Calculated properties

[r2SCAN meta-GGA] Ag1 Sr1 (space group Pm-3m, #221): calculated band gap = 0.00 eV
[vdW-DF-C09] rhombohedral BaTiO3 (space group R3m), +1% biaxial strain in the (10-10) plane: calculated band gap = 2.16 eV [experiment: BaTiO3 (perovskite): band gap = 3.2 eV (approximate, undoped)]
[HSE06 hybrid DFT] Al2 Cd1 Ga2 O8 Zn1 (space group C2/m, #12): calculated band gap = 3.60 eV
[AM05] Cu1 La1 Y2 (space group P4mm, #99): calculated band gap = 0.00 eV
[vdW-DF3-opt1] Hg1 Pb3 Se2 Te2 (space group P3m1, #156): calculated band gap = 0.54 eV
[r2SCAN0] SrHfV2O8 (space group C2/m), -0.75% uniaxial strain along [001]: calculated band gap = 5.63 eV
[HSE06+D3(BJ)] H2 Hf1 Te1 (space group R-3m, #166): calculated band gap = 0.37 eV
[r2SCAN meta-GGA] Ge4 Pb1 S2 Sn1 Te4 (space group Cm, #8), +3% biaxial strain in the (001) plane: calculated band gap = 0.47 eV
[r2SCAN meta-GGA] Ba1 S8 Sn2 Sr3 (space group C2, #5): calculated band gap = 2.93 eV
[HSE06 hybrid DFT] Cu1 Ge2 Hf1 Pd1 (space group I-4m2, #119): calculated band gap = 0.00 eV
[revM11] Co4 Ge3 Si1 V4 (space group P-43m, #215): calculated band gap = 5.80 eV
[DFT-LDA] Be1 Ge2 Mg1 P4 (space group I-4, #82), -1% biaxial strain in the (110) plane: calculated band gap = 0.99 eV
[DD-RSH-CAM] Al4 As1 P3 (space group R3m, #160), at 6 GPa: calculated band gap = 2.05 eV
[HSE06 hybrid DFT] Nb1 Ni1 Ta1 Zn1 (space group P4mm, #99): calculated band gap = 0.00 eV
[rMGGAC] AlBAs2 (space group P-4m2), +1.6% uniaxial strain along [001], other dimensions held: calculated band gap = 1.30 eV
[WC] Ge1 Ni2 Pd1 Si2 (space group P4mm, #99), on the lattice of PtPdNi2Si2: calculated band gap = 0.00 eV
[SOGGA] As3 Cd2 P1 Sn2 (space group C2, #5): calculated band gap = 0.00 eV
[HSE06 hybrid DFT] Ca1 Mg1 S2 (space group P4/mmm, #123), +3.6% biaxial strain in the (001) plane: calculated band gap = 2.96 eV
[r2SCAN meta-GGA] YRu2GaSi (space group I4mm): calculated band gap = 0.00 eV
[HSE12s] Ag3 Mg2 Y1 (space group P4/mmm, #123): calculated band gap = 0.00 eV
[HSE06 hybrid DFT] B3 Bi1 P2 (space group P3m1, #156): calculated band gap = 0.00 eV
[DD-RSH-CAM] Hf3SiO8 (space group P-43m), on the lattice of Hf3GeO8: calculated band gap = 7.03 eV
[DFT (PBEsol)] N1 Nb1 O2 Sr1 (space group I4cm, #108), +1% uniaxial strain along [110], other dimensions held: calculated band gap = 1.11 eV [experiment: unstrained N1 Nb1 O2 Sr1 (perovskite): optical gap = 1.8 eV (powder, approximate value)]
[N12-SX] Ge1 O4 Sn1 (space group Pnc2, #30): calculated band gap = 3.64 eV
[DFT (PBEsol)] PbO2 (space group I41/amd), +1.5% biaxial strain in the (100) plane: calculated band gap = 0.00 eV [experiment: unstrained PbO2 (β, P42/mnm): optical gap = 1.7 eV]
[r2SCAN meta-GGA] In2 Pb1 Sn1 (space group I-4m2, #119), -2% uniaxial strain along [010]: calculated band gap = 0.00 eV
[HSE06 hybrid DFT] Ga2 In1 Zn1 (space group Pmmm, #47): calculated band gap = 0.00 eV
[HSE06 hybrid DFT] reidite-type hafnium(IV) silicate, +2.4% biaxial strain in the (110) plane, other dimensions held: calculated band gap = 6.50 eV [experiment: unstrained HfSiO4 (amorphous): band gap = 6.0 eV]
[HSE06 hybrid DFT] Cd2 Pb2 Se1 Te3 (space group R3m, #160): calculated band gap = 1.35 eV
[DD-r2SCANH] Al3 Ga2 Sb5 (space group Imm2, #44): calculated band gap = 1.38 eV
[r2SCAN+rVV10] BaInFeF6 (space group P3m1): calculated band gap = 1.06 eV
[HSE06+D3(BJ)] copper(II) metasilicate (space group Pmma, #51), +3% uniaxial strain along [010] (remark: not the ground state): calculated band gap = 3.86 eV [experiment: unstrained CuSiO3 (dehydrated dioptase, R-3): band gap = 3.52 eV (powder, 300 K, UV-VIS reflectance)]